Computed values

formula & space group & system & expt. & theory & volume [Å³/atom] \\
\hline
YAl2N3 & P-3m1 & - & - & PBEsol & 10 \\
NbMoSe2S2 & P-6m2 & 2 + 2 superlattice & - & GFN1-xTB (tight binding) & 18 \\
AlGaPAs & P-4m2 & 2 + 2 superlattice & - & PBEsol & 22 \\
monoclinic ordered Cd$_{0.75}$Zn$_{0.25}$S$_{0.5}$Te$_{0.5}$ & Pm, monoclinic & - & - & PBE & 29 \\
TaVCo6 & Cmmm & 1 + 1 superlattice & - & PBEsol & 11 \\
W$_2$NbTaC$_2$N$_2$ & No. 25 & superlattice period 1 + 1 & - & PET-OMAD-S (machine-learned potential) & 10 \\
orthorhombic Y$_2$MnNiCo$_2$ intermetallic & Pmma, orthorhombic & m/n superlattice, m = 1, n = 1 & - & PBEsol & 15 \\
WMoP2SbAs & Cm & 1 + 1 superlattice & - & MACE-MPA-0 (machine-learned potential) & 17 \\
monoclinic Cd$_4$AsPCl$_2$ & Pm, monoclinic & m/n superlattice, m = 2, n = 2 & - & PET-MAD-S 1.6 (machine-learned potential) & 29 \\
tetragonal ordered Hf$_{0.5}$Zr$_{0.5}$Ge$_{0.5}$Si$_{0.5}$S & P$\bar{4}$m2, tetragonal & m/n superlattice, m = 2, n = 2 & - & PET-OMat-S (machine-learned potential) & 17 \\
orthorhombic MoNiCuAl intermetallic & Pmmm, orthorhombic & - & - & PET-OMat-S (machine-learned potential) & 13 \\
monoclinic ordered Ga$_{0.5}$Al$_{0.5}$Sb$_{0.5}$As$_{0.5}$ & Cm, monoclinic & m/n superlattice, m = 4, n = 4 & - & PBEsol & 26 \\
hexagonal barium lanthanum aluminum silicide (BaLaAl$_2$Si$_2$) & P6/mmm, hexagonal & m/n superlattice, m = 2, n = 2 & - & PET-OMAD-S (machine-learned potential) & 25 \\
GeSi3 & P3m1 & - & - & WC & 21 \\
ZnSnSbAs & I212121 & 1 + 1 superlattice & - & PET-MAD-S 1.6 (machine-learned potential) & 28 \\
trigonal ordered NaGa$_{0.5}$Al$_{0.5}$O$_2$ & P$\bar{3}$m1, trigonal & - & - & PBE & 12 \\
monoclinic ordered In$_{0.25}$Ga$_{0.75}$As$_{0.5}$P$_{0.5}$ & Pm, monoclinic & m/n superlattice, m = 4, n = 4 & - & PBEsol & 23 \\
tetragonal cesium mercury lead fluoride (Cs$_2$HgPbF$_6$) & P4/mmm, tetragonal & m/n superlattice, m = 1, n = 1 & - & PBE & 22 \\
trigonal ordered Zn$_2$PI$_{0.5}$Br$_{0.5}$ & P3m1, trigonal & m/n superlattice, m = 1, n = 1 & - & PBE+D3(BJ) & 24 \\
rhombohedral PbSnSTe & R3m, rhombohedral & - & - & PBE & 30 \\
monoclinic CoNiGeSi & P2$_1$/m, monoclinic & m/n superlattice, m = 1, n = 1 & - & MACE-MPA-0 (machine-learned potential) & 13 \\
monoclinic scandium niobium vanadium silicide (Sc$_2$NbVSi$_4$) & Pm, monoclinic & m/n superlattice, m = 2, n = 2 & - & PBE & 16 \\
tetragonal TaN (tantalum nitride) & I4$_1$md, tetragonal & - & TaN (P6/mmm): volume 11.28 Å³/atom (diffraction) & MACE-MPA-0 (machine-learned potential) & 11 \\
orthorhombic Ir$_4$Pd$_3$Au$_3$ intermetallic & Pmmn, orthorhombic & m/n superlattice, m = 2, n = 2 & - & PBEsol & 15 \\